First-principles data

monoclinic Rb2Pt3Se4 (C2/m)
functional: HSEsol
calculated energy band gap: 0.57 eV

rhombohedral Tl3GdO4 (R-3m)
functional: r²SCAN
calculated Eg (direct): 1.12 eV

orthorhombic TlAgS (Pnma)
functional: r²SCAN
atomic volume: 24.3 Å3/atom

tetragonal RaBaFeTeO6 (I-4m2)
functional: r2SCAN+U
mass density: 7.56 g cm⁻³
energy above the convex hull of competing phases: 18 meV atom⁻¹

tetragonal barium fluoride (P4_2/mnm)
functional: HSE
calculated energy band gap: 7.91 eV
experimental value: BaF2 (Fm-3m): band gap = 10.5 eV

tetragonal Rb2CaCrF6 (I4_1md)
functional: r2SCAN+U
calculated energy band gap: 2.12 eV

12R-BaCrO3 (R-3m)
functional: r²SCAN
maximum magnetic moment on an individual atom: 2.31 μB
saturation magnetic polarisation Js: 0.09 T
magnitude of the spin polarisation P at the Fermi energy: 99 %
ferromagnetic stabilization energy relative to the lowest competing magnetic order: -33 meV per magnetic atom

hexagonal LuCo3B2 (P6/mmm)
functional: r²SCAN
E_f: -0.44 eV per atom

orthorhombic La2SnS5 (Pbam)
functional: r²SCAN
magnetization M: 0.00 Bohr magnetons per atom

tetragonal CALYO (I4mm)
functional: GGA-PBE
atomic volume: 11.4 Å3/atom

ThRu2P2 (Pnma)
functional: r²SCAN
energy released on O2 uptake: 9.58 eV per molecule
O2 uptake by weight in the first reaction step: 2.5 %

orthorhombic CeAsTe (Pnma)
functional: GGA-PBE
magnetization M: 0.00 Bohr magnetons per atom

spinel tricobalt tetraselenide
functional: r²SCAN
E_f: -0.34 eV per atom
experimental value: Co0.75Se (alloy, γ): formation enthalpy = -54.5 kJ/mol (298.15 K, recalculated from 700 K with estimated heat capacity, electrochemical cell EMF)

PbCl2·2H2O (P1)
functional: r2SCAN+rVV10
magnetization M: 0.00 Bohr magnetons per atom

AgAsO3 (R-3)
functional: r2SCANh
calculated energy band gap: 1.98 eV

tetragonal Ba2Fe3O6Te (P4_2/mmc)
functional: r²SCAN
atomic volume: 21.1 Å3/atom

monoclinic Zr2CoP (P2_1/m)
functional: r²SCAN
mass density: 6.80 g cm⁻³
energy above the convex hull of competing phases: 14 meV atom⁻¹
energy of cohesion: 5.83 eV per atom
density of states at the Fermi energy: 0.72 per eV per atom

rhombohedral Co2IO6 (R3)
functional: r²SCAN
E_f: -0.76 eV per atom

monoclinic AgV2O5 (C2/m)
functional: r²SCAN
calculated Eg (direct): 0.63 eV

hexagonal SnNb3S6 (P6_322)
functional: r2SCAN+rVV10
mass density: 4.67 g cm⁻³
energy above the convex hull of competing phases: -21 meV atom⁻¹
energy of cohesion: 5.42 eV per atom
density of states at the Fermi energy: 0.29 per eV per atom
experimental value: SnNb3S6 (hexagonal, Sn-intercalated NbS2): density = 4.707 g/cm³ (calculated from X-ray cell)

orthorhombic Na7Mn2Cl8F3 (Cmcm)
functional: r2SCAN+U
maximum magnetic moment on an individual atom: 4.22 μB
saturation magnetic polarisation Js: 0.00 T
ferromagnetic stabilization energy relative to the lowest competing magnetic order: -16 meV per magnetic atom

tetragonal sodium bismuth titanate (P4mm)
functional: r2SCAN+rVV10
mass density: 5.75 g cm⁻³
energy of cohesion: 5.75 eV per atom
experimental value: Na0.5Bi0.5TiO3 (alloy, rhombohedral perovskite, R3c): density = 6.01 g/cm³ (ceramic, X-ray density, powder XRD Rietveld)

tetragonal Cu2In2TiS4 (P4_2/mcm)
functional: r2SCAN+rVV10
magnetization M: 0.00 Bohr magnetons per atom

hexagonal VCr2P3 (P6_3/mmc)
functional: r²SCAN
maximum magnetic moment on an individual atom: 2.39 μB
saturation magnetic polarisation Js: 0.00 T
magnitude of the spin polarisation P at the Fermi energy: 0.0 %
ferromagnetic stabilization energy relative to the lowest competing magnetic order: -88 meV per magnetic atom